Lu4SiGe3O14 [R-3m] by HSE06+BSE => index of refraction at 589 nm (excitons included) 1.996
rock-salt AlN, (111)-plane biaxial strain: -0.5% by HSE06+BSE => index of refraction at 589 nm (excitons included) 2.371 [experiment: unstrained AlN (P63mc): refractive index 2.11 (at 1550 nm, 300 K)]
beta-Y2Si2O7 [C2/m], +2% biaxial strain in the (001) plane by HSE06+BSE => index of refraction at 589 nm (excitons included) 1.852 [experiment: unstrained Y2Si2O7 (phase not stated): refractive index 1.738 (at 589 nm, middle principal value)]
zinc-blende GaN [F-43m], +1.5% shear strain between [110] and [001] by HSE06+BSE => index of refraction at 589 nm (excitons included) 2.549 [experiment: unstrained GaN (zincblende, F-43m): refractive index 2.5 (at 413 nm)]
ordered In<sub>0.5</sub>GaAl<sub>0.5</sub>O<sub>3</sub> [R-3], at 5 GPa by HSE06+BSE => index of refraction at 589 nm (excitons included) 1.986
BiGaO<sub>3</sub> [Cm], (001)-plane biaxial strain: +2% by HSE06+BSE => index of refraction at 589 nm (excitons included) 2.368
MgO [P42/mnm], -1% uniaxial strain along [110] by HSE06+BSE => index of refraction at 589 nm (excitons included) 1.818 [experiment: unstrained MgO (Fm-3m): refractive index 1.74 (at 589 nm)]
ordered Mg<sub>0.25</sub>Cd<sub>0.25</sub>Zn<sub>0.5</sub>S [P-42m] by G0W0+BSE => index of refraction at 589 nm (excitons included) 2.358
ordered Al<sub>0.5</sub>Ga<sub>1.5</sub>O<sub>3</sub> [Cm] by HSE06+BSE => index of refraction at 589 nm (excitons included) 1.891
RbKBr2 [Fm-3m] by HSE06+BSE => index of refraction at 589 nm (excitons included) 1.893
α-Ga2O3 [R-3c] by HSE06+BSE => index of refraction at 589 nm (excitons included) 2.126 [experiment: Ga2O3 (R-3c): refractive index 2.01 (film, 269 nm, at 633 nm, spectroscopic ellipsometry)]
AlB<sub>3</sub>N<sub>4</sub> [P-43m], at 16 GPa by HSE06+BSE => index of refraction at 589 nm (excitons included) 2.133
rock-salt OZn, strained +3.6% in shear between [110] and [001] by HSE06+BSE => index of refraction at 589 nm (excitons included) 2.232 [experiment: unstrained OZn (zincite, P63mc): refractive index 2.008 (at 589 nm)]
MgSe [P4<sub>2</sub>/mnm], (100)-plane biaxial strain: -0.8% by G0W0+BSE => index of refraction at 589 nm (excitons included) 2.188 [experiment: unstrained MgSe (phase not stated): refractive index 2.42 (at 589 nm)]
ordered BaMgSe<sub>0.5</sub>S<sub>1.5</sub> [Pmm2] by HSE06+BSE => index of refraction at 589 nm (excitons included) 2.472
BeCl<sub>3</sub>Rb [Cmc2<sub>1</sub>], +0.8% uniaxial strain parallel to [001] by HSE06+BSE => index of refraction at 589 nm (excitons included) 1.753
MgInCl3 [Pm-3m] by HSE06+BSE => index of refraction at 589 nm (excitons included) 2.265
FrLaS<sub>2</sub> [P6<sub>3</sub>/mmc], with the lattice vectors of FrLuS<sub>2</sub> by HSE06+BSE => index of refraction at 589 nm (excitons included) 2.558
double perovskite Ba<sub>2</sub>O<sub>6</sub>SbY [Fm-3m] by HSE06+BSE => index of refraction at 589 nm (excitons included) 2.079
Mg<sub>6</sub>SSe<sub>5</sub> [C2/m] by G0W0+BSE => index of refraction at 589 nm (excitons included) 2.552
BaO<sub>8</sub>Si<sub>2</sub>Sr<sub>2</sub>Zn [P-3m1] by HSE06+BSE => index of refraction at 589 nm (excitons included) 1.851
ordered NaBr<sub>0.5</sub>Cl<sub>0.5</sub> [P4/nmm], 4:4 superlattice by HSE06+BSE => index of refraction at 589 nm (excitons included) 1.851
SiC [P3m1], -3% uniaxial strain along [11-20] by HSE06+BSE => index of refraction at 589 nm (excitons included) 2.697 [experiment: unstrained SiC (trigonal): refractive index 2.654 (293 K)]
LaBiO2Se [P21/m] by HSE06+BSE => index of refraction at 589 nm (excitons included) 2.841
ordered Ge<sub>0.5</sub>Si<sub>0.5</sub>O<sub>2</sub> [Cmmm], (001)-plane biaxial strain: -1% by HSE06+BSE => index of refraction at 589 nm (excitons included) 1.923
monoclinic CdH<sub>2</sub>O<sub>2</sub>, (001) biaxial strain, ε<sub>∥</sub> = +3%, ε<sub>⊥</sub> = 0 by G0W0+BSE => index of refraction at 589 nm (excitons included) 1.904 [experiment: unstrained CdH2O2 (P-3m1): refractive index 1.7 (at 589 nm, along c)]
cubic SZn, -1% uniaxial strain parallel to [001] by HSE06+BSE => index of refraction at 589 nm (excitons included) 2.646 [experiment: unstrained SZn (β, F-43m): refractive index 2.36 (single crystal, at 600 nm)]
Al<sub>2</sub>InN<sub>3</sub> [Cmc2<sub>1</sub>] by HSE06+BSE => index of refraction at 589 nm (excitons included) 2.372
MgZnSSe [P-4m2], +1% biaxial strain in the (001) plane by HSE06+BSE => index of refraction at 589 nm (excitons included) 2.500
Ca<sub>2</sub>O<sub>7</sub>Sn<sub>2</sub>Sr [I4/mmm] by HSE06+BSE => index of refraction at 589 nm (excitons included) 1.960
ordered Mg<sub>0.5</sub>Zn<sub>0.5</sub>O [Pmn2<sub>1</sub>], (001)-plane biaxial strain: +1.6% by HSE06+BSE => index of refraction at 589 nm (excitons included) 1.933
BeCdO<sub>2</sub> [I-42d], at 3 GPa by G0W0+BSE => index of refraction at 589 nm (excitons included) 2.125